First-principles data

chalcopyrite ZnGeSb2
functional: r²SCAN+rVV10
highest principal lattice thermal conductivity (LTC) at 300 K from an r2SCAN phonon BTE calculation: 16.99 W m⁻¹ K⁻¹

YNi4Ge2 (space group P4_2/mnm, no. 136)
functional: r²SCAN
ω_max(Γ) without LO-TO splitting: 277 cm-1
frequency of the lowest-lying optical mode: 83 cm-1
frequency of Y vibrating in phase with its periodic images: 156.3 cm-1

brannerite-type MgV2O6 (space group C2/m, no. 12), temperature: 300
functional: r²SCAN
phonon thermal conductivity along the c axis at 300 K from r2SCAN Boltzmann transport calculations: 4.49 W m⁻¹ K⁻¹

MgZnSnO4 (space group P4122)
functional: r²SCAN
enthalpy of formation: -2.1 eV/atom

Ti3W2O12 (space group Pbcn, no. 60)
functional: r²SCANh
theoretical bandgap: 3.6 eV

Ga5As3Se3 (space group Cm, no. 8), temperature: 300, grain: 20
functional: HSE06
κ_L along the highest-κ_L direction (BTE, HSE06, 300 K): 11.49 W m⁻¹ K⁻¹
isotropic average of κ_l at 300 K in the absence of isotopic disorder (HSE06 Boltzmann transport calculation): 10.58 W m⁻¹ K⁻¹
4ph share of the total scattering rate of heat-carrying phonons at 300 K (HSE06 phonon BTE): 6.0 %
mean free path above which phonons carry half of the heat at 300 K (Boltzmann transport, HSE06): 149.1 nm
phonon thermal conductivity along a at 300 K from the BTE with HSE06 force constants: 10.66 W m⁻¹ K⁻¹
HSE06 phonon thermal conductivity in the b direction at 300 K from Boltzmann transport theory: 9.29 W m⁻¹ K⁻¹

Ca3Ta2O8 (space group I4_1/a, no. 88)
functional: r²SCAN
shear modulus of elasticity: 62 GPa
tensile modulus: 161 GPa

NaAl5Ti2O12 (space group Pbam, no. 55)
functional: r²SCANh
theoretical smallest direct band-gap energy E_g,dir: 4.21 eV
calculated density: 3.67 g/cc
formation energy with respect to competing phases: -4 meV/atom
experimental value: density = 3.6 g/cm³ (single crystal, X-ray density, Weissenberg X-ray diffraction)

Ga2SnTe (space group I-42d, no. 122)
functional: r²SCAN
net magnetization: 0.0 μB/atom

ErCoC (space group P4_2/mmc, no. 131), wavelength: 633, thickness: 10
functional: PBEsol, from the optical spectrum
Drude plasma frequency: 3.93 eV

TmCrO4 (space group I4_1/amd, no. 141)
functional: r²SCAN+U
remark: 4f moments left out
largest atomic magnetic moment: 0.81 μB
net magnetization: 0.15 T
E(lowest non-FM order) − E(FM): 5 meV per magnetic atom

Hf5N2 (space group C2/c, no. 15)
functional: r²SCAN
root-mean-square band velocity at E_F: 2.31 10⁵ m/s
intraband plasma frequency for a-axis polarisation: 2.33 eV
intraband plasma frequency for b-axis polarisation: 2.12 eV
Drude plasma frequency for E ∥ c: 2.19 eV

Hg4Se3S (space group P-43m)
functional: r²SCAN+rVV10
enthalpy of formation: -0.2 eV/atom

Cs3Au3P2 (space group R-3m, no. 166)
functional: r²SCAN+rVV10
enthalpy of formation: -0.6 eV/atom

Zn4SeS3 (space group R3m)
functional: r²SCAN
shear modulus of elasticity: 34 GPa
tensile modulus: 89 GPa

AgMg2AlTe4 (space group I-4), temperature: 300
functional: r²SCAN
phonon thermal conductivity along the c axis at 300 K from r2SCAN Boltzmann transport calculations: 2.69 W m⁻¹ K⁻¹

Sc3SbTe3 (space group P2_1/m, no. 11)
functional: r²SCAN+rVV10
bulk modulus: 47 GPa

Ni6GeSi (space group P4/mmm)
functional: r²SCAN
atomic volume: 11 Å³ per atom

CaSn2O5 (space group Pbam, no. 55)
functional: r²SCAN
theoretical Kane energy parameter of the lowest vertical band-to-band transition: 0.61 eV

Y5AuTe4 (space group I4/m)
functional: r²SCAN+rVV10
enthalpy of formation: -1.5 eV/atom

TaMn3 (space group Fm-3m, no. 225), double counting: fixed, bands: r2scan, kelvin: 600, wavelength: 5000
functional: r²SCAN+DMFT at 600 K with a fixed double counting, paramagnetic, from the conductivity under 0.5 eV
DMFT plasma frequency from the optical conductivity below 0.5 eV: 4.63 eV

MnP-type RhAs
functional: r²SCAN
atomic volume: 16 Å³ per atom
experimental value: volume = 15.09 Å³/atom (diffraction)

CoNiPt2 (space group P4/mmm, no. 123)
functional: r²SCAN
calculated density: 15.95 g/cc
formation energy with respect to competing phases: 7 meV/atom
energy of cohesion: 5.32 eV/atom
DOS at E_F: 0.99 per eV per atom

Hf3Si (space group P42/n)
functional: r²SCAN
width of the energy window where the principal components of Re ε differ in sign: 0.00 eV
chroma √(a*² + b*²): 5
lightness L*: 77
a* value: 0.00
b*: 5
plasma energy (minimum over polarisation directions): 1.30 eV

Mn5O8 (space group C2/m, no. 12)
functional: r²SCAN
phonon MFP at 50% of cumulative κ_L at 300 K from the Boltzmann transport equation with r2SCAN: 47.6 nm
proportion of heat-carrying phonon scattering due to four-phonon interactions in an r2SCAN BTE calculation at 300 K: 5.5 %

HfTiZnN (space group Cmcm, no. 63)
functional: r²SCAN
net magnetization: 0.0 μB/atom

(013)-oriented RbSbTeO6 surface (space group Imma, no. 74)
functional: r²SCAN
remark: may be polar
surface formation energy: 1.2 J/m²

double perovskite LiLa2RuO6
functional: r²SCAN, with HSE06's ε∞
highest Γ-point phonon frequency including LO–TO splitting: 689 cm-1
zero-frequency birefringence: 0.207

10H-SiC (space group P3m1, no. 156)
functional: r²SCAN
calculated density: 3.22 g/cc
formation energy with respect to competing phases: -299 meV/atom
energy of cohesion: 6.44 eV/atom
experimental value: SiC (phase not stated): density = 3.2 g/cm³ (fiber), cohesive energy = 1230 kJ/mol

CaTaN2 (space group R-3m)
functional: r²SCAN with the coupling to phonons
γ (r2SCAN): 6.35 mJ/(mol K²)

Cu2BeGeTe4 (space group I-4, no. 82)
functional: r²SCANh
atomic volume: 26 Å³ per atom

Y5Te4I (space group I4/m, no. 87)
functional: r²SCAN+rVV10
net magnetization: 0.0 μB/atom